MgAs2O6 (P-421m)
functional: DFT-LDA
remark: doubtful: it includes the strain energy of another functional's geometry
formation energy: -1.8 eV per atom

Ni2GaS3 (Cm), Imm2 order
functional: r2SCAN-L
near-Fermi-level density of states (DOS, window half-width ≈ 0.4 eV): 0.858 states/eV per atom

MoWNb2Se8 (#25)
functional: rev-vdW-DF2
formation energy: -0.7 eV per atom

Zn5CoZr (#123), under biaxial strain of -2.4% in the (001) plane
functional: MACE-MPA-0 (machine-learned potential)
E_strained − E_unstrained: 6.384 meV/atom
average of the two in-plane principal stresses (tension taken as positive): -2.715 GPa

Ni5Co5Fe2 (#12), under biaxial strain of -0.5% in the (010) plane
functional: EAM (force field)
E_strained − E_unstrained: 0.250 meV/atom
average of the two in-plane principal stresses (tension taken as positive): -0.817 GPa

C4N5Se3 (#2)
functional: r²SCAN
remark: doubtful: it includes the strain energy of another functional's geometry
formation energy: 0.5 eV per atom

BaAgAl3 (I4mm)
functional: r²SCAN
elastic modulus C33: 82.83 GPa
elastic modulus C44: 46.02 GPa
Poisson's ratio (Voigt–Reuss–Hill average): 0.243
polycrystalline longitudinal sound velocity: 4.740 km s⁻¹
polycrystalline transverse sound velocity: 2.761 km s⁻¹
Debye temperature from elastic constants: 318.3 K

Mo4Bi3LuN12 (#5)
functional: r²SCAN
calculated bandgap energy: 1.2 eV

ordered Hf0.75Ti0.25O2 (#166)
functional: r²SCAN
atomic volume: 10 Å3/atom

AuVTi2 (#40)
functional: PBEsol+DMFT
calculated bandgap energy: 0.0 eV

Co6FeW (#139), lattice fixed to that of WFeIr6
functional: GGA-PBEsol
⟨dNN⟩: 2.624 Å
Co-site bond length averaged over the 12 nearest neighbours: 2.702 Å

Ca6SO2Cl6 (#162)
functional: HSE06+D3(BJ)
electron effective mass: 0.76 mₑ

CdAs2 (I4122), +0.8% biaxial strain in the (100) plane
functional: HSEsol
calculated smallest direct gap: 1.393 eV

C7H4BrNO (#4), under 4 GPa
functional: PET-MAD-S 1.6+D3(BJ) (machine-learned potential)
atomic volume: 10 Å3/atom
experimental value: C7H4BrNO (P21) at ambient pressure: volume = 11.71 Å³/atom (100 K, diffraction)

Cu8Co (#139)
functional: HSE
calculated bandgap energy: 0.0 eV

AgPt3Hf4 (#6)
functional: r²SCAN
B0: 172 GPa